Computed values

PET-OMat-S (machine-learned potential) gives U3Si [I4/mcm] a volume of 19.1 A^3/atom. Experimentally, it has a volume of 19.77 Å³/atom (diffraction).
EAM (force field) gives FePd2PtNi4 [Pmmm] a volume of 12.4 A^3/atom.
PET-OMAD-S+D3(BJ) (machine-learned potential) predicts that Li2SnTe3 [Imm2] has a volume of 29.7 A^3/atom.
HSE06 gives RhRuTi$_6$ [I4/mmm] a volume of 15.7 A^3/atom.
r2SCAN+rVV10 predicts that ReSTe [P-6m2] has a volume of 21.4 A^3/atom. When ReSTe (F-43m) is measured, the volume is 21.11 Å³/atom (296 K, diffraction).
PET-OMat-S (machine-learned potential) gives In$_9$AuNi$_5$ [P31m] a volume of 19.0 A^3/atom.
r2SCAN predicts that In$_2$Pd [Fm$\bar{3}$m] has a volume of 21.8 A^3/atom.
HSE06+D3(BJ) predicts that NbTaTe [P4mm] has a volume of 19.7 A^3/atom.
r2SCAN predicts that Zn2SSe [R3m] (at 1.5 GPa) has a volume of 20.7 A^3/atom.
r2SCAN predicts that LiRbTeBr$_4$Cl$_2$ [C2] has a volume of 34.4 A^3/atom.
r2SCAN gives Hg$_2$SnPb$_3$Te$_6$ [Cmmm] a volume of 32.3 A^3/atom.
PBEsol gives Fe4Pt3Ni [Pmmm] a volume of 12.8 A^3/atom.
PBEsol predicts that Cs₃TaSe₄ [I4̄2m] has a volume of 49.3 A^3/atom.
PET-OMAD-S+D3(BJ) (machine-learned potential) predicts that anatase hafnia has a volume of 13.6 A^3/atom. In experiments on HfO2 (P21/c), the volume is 11.53 Å³/atom (diffraction).
MACE-MPA-0 (machine-learned potential) predicts that rutile niobium dioxide has a volume of 12.2 A^3/atom. Measurements on NbO2 (I41/a) find a volume of 11.71 Å³/atom (diffraction).
r2SCAN+D3(BJ) predicts that Ga7AlTeSe7 [P3m1] (+1% uniaxial strain along [1-100]) has a volume of 25.4 A^3/atom.